indium(III) telluride (Cc)
functional: DFT-LDA
⟨d⟩ from the In site to its 4 NNs: 2.793 Å

Mo2CoNiSi2 (R-3m), +1.5% uniaxial strain along [11-20]
functional: DFT (PBEsol)
length of lattice vector c: 18.65 Å
D_calc: 7.079 g cm⁻³
mean nearest-neighbor separation: 2.369 Å
smallest first-neighbour distance of nickel: 2.360 Å
longest center-to-vertex distance in the Ni coordination polyhedron: 2.422 Å
average Poisson strain: -0.568 %

ordered Si0.5Ge0.5 (Imm2)
functional: GFN1-xTB (tight binding)
GH: 39.22 GPa
Young's modulus (Voigt–Reuss–Hill average): 100.7 GPa
isotropic Poisson ratio (VRH): 0.283
Vickers hardness HV from an empirical formula: 5.922 GPa
vL (polycrystal): 5.985 km s⁻¹

NaCl-type tin monosulfide
functional: DFT (PBE)
atomic volume: 24.9 Å³/atom
experiment: volume 24.39 Å³/atom (diffraction)

C2SiZr (R3m), (0001) in-plane biaxial strain of +2.4%
functional: DFT (PBEsol)
remark: doubtful
static εr: 20.1

Ba2BiTaO6 (R-3)
functional: DFT (r2SCAN)
D_calc: 7.988 g cm⁻³
mean nearest-neighbor separation: 2.179 Å
length of lattice vector a: 6.099 Å
length of lattice vector c: 14.72 Å
⟨d⟩ from the Ba site to its 6 NNs: 2.863 Å

CN2Nb2W (P-6m2)
functional: MACE-MPA-0 (machine-learned potential)
single-crystal elastic constant C44: 85.11 GPa
isotropic Poisson ratio (VRH): 0.337
vL (polycrystal): 6.505 km s⁻¹
isotropic aggregate VS: 3.226 km s⁻¹
Debye characteristic temperature from elastic data: 488.7 K

Al3C4Ta2 (P63/mmc)
functional: MACE-MPA-0 (machine-learned potential)
remark: without LO-TO splitting
highest optical phonon frequency at Γ: 837 1/cm

cubic perovskite lead metastannate (Pm-3m), at 9 GPa
functional: BLYP
atomic volume: 13.7 Å³/atom
experiment: PbSnO3 (Fd-3m) at ambient pressure: volume 15.39 Å³/atom (diffraction)

KSrZrNbO6 (P4/nmm), +2.25% biaxial strain in the (001) plane, other dimensions held
functional: DFT (r2SCAN)
remark: doubtful
direction-averaged hole mass mh (harmonic mean): 1.669 mₑ

ordered Si2.5Ge1.5C (I-4m2), +3% (001) biaxial strain, out-of-plane dimension fixed
functional: PET-OMAD-S (machine-learned potential)
elastic strain energy: 21.65 meV/atom
direction-averaged in-plane stress σip (positive for tension): 6.683 GPa

Cr5O8Tl (Pmna)
functional: PBE+U
largest single-site spin moment (m_max): 3.710 Bohr magnetons

BiSbSe3, freestanding sheet
functional: DFT (r2SCAN)
remark: doubtful
ionization potential: 5.93 eV

tungsten ditelluride, freestanding sheet, uniaxial ε = +1.5% along the shortest lattice translation
functional: HSE06@PBE
ionization potential: 4.78 eV

ordered Sc0.4In0.2Al0.4N (C2/m), (010) in-plane biaxial strain of +1%
functional: DFT (PBEsol)
atomic volume: 10.5 Å³/atom

magnesite (magnesium carbonate) (R-3c), (0001) in-plane biaxial strain of +2%
functional: DFT (PBE)
length of lattice vector a: 4.779 Å
length of lattice vector c: 14.96 Å
D_calc: 2.839 g cm⁻³
mean nearest-neighbor separation: 1.472 Å
smallest first-neighbour distance of carbon: 1.301 Å
longest center-to-vertex distance in the C coordination polyhedron: 1.301 Å
experiment: unstrained MgCO3 (R-3c): a = 4.632, c = 14.991 Å; unstrained MgCO3 (magnesite, R-3c): density 2.958 g/cm³

scheelite strontium tungstate (I41/a), at 2 GPa
functional: DFT (PBE)
atomic volume: 14.8 Å³/atom

ordered BaAl2As0.5P1.5 (P21), -1.5% [100] uniaxial strain
functional: hybrid DFT (HSE06)
calculated energy gap: 1.57 eV

ordered Ca0.5Sr0.5TaO3 (P4/mmm)
functional: DFT (PBEsol)
bulk modulus: 200 GPa

indium(III) iodide (P21/c), (001) in-plane biaxial strain of +1.5%
functional: DFT-LDA
elastic strain energy: 0.965 meV/atom
direction-averaged in-plane stress σip (positive for tension): 0.261 GPa

rock-salt gadolinium nitride
functional: LAK
magnetic moment: 3.50 μB per atom
experiment: saturation moment per atom 3.3 μB (0 K)

AgCuAl3 (Cm), +2.4% uniaxial strain along [100], other dimensions held
functional: EAM (force field)
remark: doubtful: it relaxed to a cell whose proportions differ from the given one's by over 8%
elastic strain energy: 4.491 meV/atom
tension-positive uniaxial stress: 3.537 GPa

ordered CuIn0.5Ga0.5O2 (P-3m1)
functional: DFT (PBEsol)
electron effective mass: 0.47 mₑ

GaLiMg6O8 (P4/mmm)
functional: DFT (PBE)
calculated smallest direct gap: 3.140 eV

TaNbN2 (P3m1)
functional: TPSS
density of states within about 0.2 eV of the Fermi energy: 0.246 states/eV per atom
Fermi velocity averaged over the Fermi surface: 3.318 10⁵ m/s

CuAsN2 (I-42d)
functional: PET-MAD-S 1.6 (machine-learned potential)
atomic volume: 11.0 Å³/atom

GaInN3Sc (Imm2)
functional: DFT (PBEsol)
calculated energy gap: 0.96 eV

O5TaV (Pm)
functional: optB88-vdW
calculated smallest direct gap: 1.422 eV

MoTe2, sheet
functional: DFT (r2SCAN)
density of states within about 0.2 eV of the Fermi energy: 0.181 states/eV per atom

Al2CoMo (P4/mmm)
functional: DFT (r2SCAN)
remark: doubtful: it includes the strain energy of another functional's geometry
formation enthalpy: -0.33 eV per atom

AuIn (P4/mmm)
functional: DFT (r2SCAN)
atomic volume: 20.7 Å³/atom

ordered Sb0.5P0.5AsAl (Cm)
functional: PW91
remark: doubtful: so small a gap may close between the k-points
calculated energy gap: 0.04 eV